First-principles data

We ran r2SCAN on Ti₂Ni₃CuGa₂ (space group P3m1) and found that its crystallographic density D_x is 7.444 g/cc, its mean nearest-neighbour distance is 2.429 angstrom, its cell length a is 4.009 angstrom, its unit-cell edge length c is 7.611 angstrom and its Ti–neighbour distance averaged over the 14 closest atoms is 2.777 angstrom.

When In₂SeSH₂ (space group P1) ((1,1) superlattice) is calculated with HSE06+D3, the crystallographic density D_x is 3.962 g/cc, the mean nearest-neighbour distance is 1.967 angstrom, the cell length a is 3.944 angstrom, the cell parameter along the b axis is 3.945 angstrom, the unit-cell edge length c is 10.66 angstrom and the S–neighbour distance averaged over the 3 closest atoms is 2.535 angstrom.

We ran r2SCAN on V2Ru2CoNiPt2 (space group Pmmm) (2 + 2 superlattice) and found that its crystallographic density D_x is 13.02 g/cc, its mean nearest-neighbour distance is 2.578 angstrom, its cell length a is 3.588 angstrom, its cell parameter along the b axis is 3.702 angstrom, its unit-cell edge length c is 15.59 angstrom and its Ni–neighbour distance averaged over the 12 closest atoms is 2.646 angstrom.

We ran HSE06 on Zn₂C (space group Fm3̄m) and found that its crystallographic density D_x is 6.819 g/cc, its mean nearest-neighbour distance is 2.243 angstrom, its cell length a is 5.181 angstrom and its Zn–neighbour distance averaged over the 4 closest atoms is 2.243 angstrom.

We ran r2SCAN on TaTiCo₂Pt₂Al₂ (space group P2/m) ((2,2) superlattice) and found that its crystallographic density D_x is 11.70 g/cc, its mean nearest-neighbour distance is 2.568 angstrom, its cell length a is 5.549 angstrom, its cell parameter along the b axis is 3.650 angstrom, its unit-cell edge length c is 11.09 angstrom and its interaxial angle β in the conventional cell is 90.03 deg.

We ran HSE06 on Cd₄SSeTe₂ (space group I4̄) and found that its crystallographic density D_x is 5.458 g/cc, its mean nearest-neighbour distance is 2.650 angstrom, its cell length a is 6.289 angstrom, its unit-cell edge length c is 12.55 angstrom and its Cd–neighbour distance averaged over the 4 closest atoms is 2.726 angstrom.

We ran r2SCAN on HfInN₂ (space group P4/mmm) ((1,1) superlattice) and found that its crystallographic density D_x is 10.74 g/cc, its mean nearest-neighbour distance is 2.302 angstrom, its cell length a is 3.255 angstrom, its unit-cell edge length c is 4.687 angstrom, its Hf–neighbour distance averaged over the 6 closest atoms is 2.316 angstrom and its In–neighbour distance averaged over the 6 closest atoms is 2.316 angstrom.

We ran r2SCAN on Pd₂CuNiIn₄Bi₂ (space group P3m1) ((1,1) superlattice) and found that its crystallographic density D_x is 9.520 g/cc, its mean nearest-neighbour distance is 2.779 angstrom, its cell length a is 4.487 angstrom, its unit-cell edge length c is 12.13 angstrom, its Ni–neighbour distance averaged over the 11 closest atoms is 2.930 angstrom and its Cu–neighbour distance averaged over the 11 closest atoms is 2.979 angstrom.

We ran HSE06 on MgMnW2O8 (space group P2) (1 + 1 superlattice) (remark: not the ground state) and found that its crystallographic density D_x is 7.064 g/cc, its mean nearest-neighbour distance is 1.872 angstrom, its cell length a is 4.758 angstrom, its cell parameter along the b axis is 5.736 angstrom, its unit-cell edge length c is 4.953 angstrom and its interaxial angle β in the conventional cell is 90.93 deg.

When MnCo₂Al₂Ga₂ (space group P4mm) ((1,1) superlattice) is calculated with PBEsol, the crystallographic density D_x is 6.726 g/cc, the mean nearest-neighbour distance is 2.426 angstrom, the cell length a is 3.986 angstrom, the unit-cell edge length c is 5.692 angstrom, the Ga–neighbour distance averaged over the 12 closest atoms is 2.644 angstrom and the Al–neighbour distance averaged over the 12 closest atoms is 2.649 angstrom.

We ran PBEsol on Pu₂Ir₃Rh₃B₄ (space group P6/mmm) ((1,1) superlattice) and found that its crystallographic density D_x is 15.05 g/cc, its mean nearest-neighbour distance is 2.284 angstrom, its cell length a is 5.589 angstrom, its unit-cell edge length c is 5.778 angstrom, its Rh–neighbour distance averaged over the 4 closest atoms is 2.160 angstrom and its Ir–neighbour distance averaged over the 4 closest atoms is 2.171 angstrom.

When PtWSe4 (space group R-3m) (1 + 1 superlattice) is calculated with r²SCAN+rVV10, the crystallographic density D_x is 8.695 g/cc, the mean nearest-neighbour distance is 2.529 angstrom, the cell length a is 3.540 angstrom, the unit-cell edge length c is 36.68 angstrom, the Pt–neighbour distance averaged over the 6 closest atoms is 2.485 angstrom and the W–neighbour distance averaged over the 6 closest atoms is 2.574 angstrom.

When NbMoSe₄ (space group R3m) ((4,4) superlattice) is calculated with r²SCAN+D3(BJ), the crystallographic density D_x is 6.617 g/cc, the mean nearest-neighbour distance is 2.561 angstrom, the cell length a is 3.381 angstrom, the unit-cell edge length c is 153.5 angstrom, the Mo–neighbour distance averaged over the 6 closest atoms is 2.543 angstrom and the Nb–neighbour distance averaged over the 6 closest atoms is 2.580 angstrom.

When Ca2Sn4Se3S3 (space group P2/c) (2 + 2 superlattice) is calculated with HSE06, the crystallographic density D_x is 4.748 g/cc, the mean nearest-neighbour distance is 2.896 angstrom, the cell length a is 10.29 angstrom, the cell parameter along the b axis is 8.348 angstrom, the unit-cell edge length c is 7.233 angstrom and the interaxial angle β in the conventional cell is 90.13 deg.

We ran r2SCAN on Au₃InBiSb (space group Cmme) ((2,2) superlattice) and found that its crystallographic density D_x is 11.99 g/cc, its mean nearest-neighbour distance is 2.814 angstrom, its cell length a is 5.754 angstrom, its cell parameter along the b axis is 17.33 angstrom, its unit-cell edge length c is 11.51 angstrom and its Sb–neighbour distance averaged over the 6 closest atoms is 2.851 angstrom.

When LaAuCuGaSn (space group P4/nmm) ((1,1) superlattice) is calculated with PBEsol, the crystallographic density D_x is 9.511 g/cc, the mean nearest-neighbour distance is 2.665 angstrom, the cell length a is 4.464 angstrom, the unit-cell edge length c is 10.30 angstrom, the Ga–neighbour distance averaged over the 4 closest atoms is 2.551 angstrom and the Sn–neighbour distance averaged over the 4 closest atoms is 2.649 angstrom.

When Mg2RuIrZn2 (space group Cm) (2 + 2 superlattice) is calculated with PBEsol, the crystallographic density D_x is 9.000 g/cc, the mean nearest-neighbour distance is 2.659 angstrom, the cell length a is 13.54 angstrom, the cell parameter along the b axis is 2.984 angstrom, the unit-cell edge length c is 8.630 angstrom and the interaxial angle β in the conventional cell is 90.05 deg.

When Zr3Cu2In (space group P4/mmm) is calculated with r2SCAN, the crystallographic density D_x is 7.568 g/cc, the mean nearest-neighbour distance is 2.859 angstrom, the cell length a is 3.230 angstrom, the unit-cell edge length c is 10.84 angstrom and the Cu–neighbour distance averaged over the 12 closest atoms is 2.945 angstrom.

We ran r2SCAN on θ-TaN (space group P-6m2) and found that its crystallographic density D_x is 15.03 g/cc, its mean nearest-neighbour distance is 2.226 angstrom, its cell length a is 2.936 angstrom, its unit-cell edge length c is 2.884 angstrom and its Ta–neighbour distance averaged over the 6 closest atoms is 2.226 angstrom. In the lab, it shows a = 2.934, c = 2.883 Å (powder XRD refinement). In the lab, TaN (ε, hexagonal, P-62m) shows a density of 13800 kg/m³, or 13.8 g/cm³.

When rock-salt ZnS (space group Fm-3m) is calculated with r2SCAN, the crystallographic density D_x is 4.985 g/cc, the mean nearest-neighbour distance is 2.532 angstrom, the cell length a is 5.064 angstrom and the Zn–neighbour distance averaged over the 6 closest atoms is 2.532 angstrom. In the lab, ZnS (phase not stated) shows a density of 4.09 g/cm³ (Irtran 2).

When 1T-VTe2 (space group P-3m1) is calculated with r²SCAN+D3(BJ), the crystallographic density D_x is 6.622 g/cc, the mean nearest-neighbour distance is 2.708 angstrom, the cell length a is 3.700 angstrom, the unit-cell edge length c is 6.474 angstrom and the V–neighbour distance averaged over the 6 closest atoms is 2.708 angstrom. In experiments on it, a = 3.689, c = 6.405 Å (CdI2 type).

When WMoP2Br2 (space group P3m1) is calculated with r²SCAN+D3(BJ), the crystallographic density D_x is 7.280 g/cc, the mean nearest-neighbour distance is 2.494 angstrom, the cell length a is 3.231 angstrom, the unit-cell edge length c is 12.65 angstrom and the P–neighbour distance averaged over the 3 closest atoms is 2.438 angstrom.

We ran PBEsol on SnGeO₄ (space group I4̄m2) ((1,1) superlattice) and found that its crystallographic density D_x is 5.804 g/cc, its mean nearest-neighbour distance is 1.925 angstrom, its cell length a is 3.876 angstrom, its unit-cell edge length c is 9.725 angstrom, its Sn–neighbour distance averaged over the 6 closest atoms is 2.042 angstrom and its Ge–neighbour distance averaged over the 6 closest atoms is 1.934 angstrom.

We ran HSE06 on BaMgSbH (space group P4/nmm) and found that its crystallographic density D_x is 4.603 g/cc, its mean nearest-neighbour distance is 2.782 angstrom, its cell length a is 4.642 angstrom, its unit-cell edge length c is 9.523 angstrom and its Sb–neighbour distance averaged over the 4 closest atoms is 2.888 angstrom.